Simulation summary

| crystal | symmetry | case | experiment | theory | remark | result |
|---|---|---|---|---|---|---|
| niobium(IV) oxide | #194 | two-dimensional structure, N = 4 layers | - | LDA (VWN) | - | DOS within ~0.2 eV of EF 0.717 states/eV per atom |
| rock-salt CaO | Fm-3m | (110) surface, 3.4 Å film | CaO (Fm-3m): electron affinity = 1 eV | PBE+D3(BJ) | - | electron affinity (EA) 1.5 eV |
| Zn4S3Se | Pmm2 | - | - | TASK | - | conduction-band effective mass 0.22 m₀ |
| VCoNiSi6 | I4mm | (100) surface, 3.6 Å film | - | r²SCAN | - | workfunction 4.6 eV |
| (100) AsIn2N surface | #31 | thickness t = 3.9 Å | - | HSE06 | - | electron affinity (EA) 3.3 eV |
| MgMn6Sn3Ge3 | P-6m2 | - | - | LDA | doubtful: it includes the strain energy of another functional's geometry | formation energy per atom 0.1 eV per atom |
| GaAl2N3 | R3 | neutral N vacancy (site 1 of 4), 48-atom cell | - | PBE | - | average outward breathing displacement of the defect's nearest neighbours 0.001 angstrom; maximum host-atom displacement 0.012 angstrom |
| (110) cadmium(II) telluride surface | - | thickness t = 4.5 Å | bulk CdTe (F-43m): band gap = 1.5 eV (bulk) | HSE06 | - | calculated E_gap 2.8 eV |
| germanium disulphide | #137 | - | - | PBE+D3(BJ) | - | conduction-band effective mass 0.22 m₀ |
| (100) Mg4PdZn surface | #12 | thickness t = 5.0 Å | - | PBEsol | - | workfunction 2.8 eV |
| Cd3Se2Te2Zn | #35 | neutral Cd vacancy (site 1 of 2), 32-atom cell, chemical potentials of the pure elements | - | RPBE+D3 | doubtful: it includes the strain energy of another functional's geometry | formation enthalpy 2.7 eV |
| ScCd3 | P63/mmc | (0001) surface, 7.2 Å film | - | PBEsol | doubtful | workfunction 4.1 eV |
| manganese monotelluride | #36 | neutral Mn on the Te site, simulation box of 32 atoms | - | PBEsol | doubtful: the moment doesn't fit the electron count, so bands are partly filled on this k-mesh | calculated HOMO-LUMO energy gap ΔEHL 0.000 eV |
| Mo4S3SeTe4 | - | two-dimensional structure | - | PBEsol | doubtful | ionization energy 5.8 eV |
| AuCrS2 | R-3m | (11-20) surface, 7.1 Å film | - | PBE | - | ionization energy 5.2 eV |
| FePSe3 | R-3 | sheet, 1 layer | - | LDA | doubtful: it includes the strain energy of another functional's geometry | formation energy per atom -0.1 eV per atom |
| Cu4OS | P-43m | - | - | PBEsol | - | harmonic mean of the directional hole effective masses 0.355 m₀; C44 -0.83 GPa |
| TlBiTe2 | R-3m | (10-10) surface, 6.6 Å film | - | PBE | - | electron affinity (EA) 4.3 eV |
| (110) SnTe4Ti surface | #74 | thickness t = 11.4 Å | - | PET-OMAD-S (machine-learned potential) | - | surface energy 0.2 J/m² |
| cadmium aluminum sulfide | #141 | Bi-for-Cd substitution, on 1 of 4 sublattice sites | - | PBEsol | doubtful | substitutional energy 2.8 eV |
| In | I4/mmm | - | volume = 26.02 Å³/atom (diffraction) | PET-MAD-S 1.6 (machine-learned potential) | - | average volume per atom 26 Å3/atom |
| MoS4Ti | #6 | two-dimensional structure, layer number N = 1 | - | PBE+D3(BJ) | - | DOS within ~0.2 eV of EF 0.545 states/eV per atom |
| Fe2As | P4/nmm | Mn substituting for Fe (12-fold site), 1 in 16 | - | PBEsol | - | lattice constant a 3.564 angstrom; c lattice constant 5.813 angstrom; mean dopant-site bond length (CN = 12) 2.499 angstrom; ΔV/V (per-atom volumes) 0.160 % |
| Ge5N8Si | #6 | neutral N vacancy (site 6 of 8), simulation box of 28 atoms | - | PBEsol+D3 | doubtful | net spin magnetization integrated over the cell 0.078 μB; largest atomic spin magnetic moment 0.008 μB |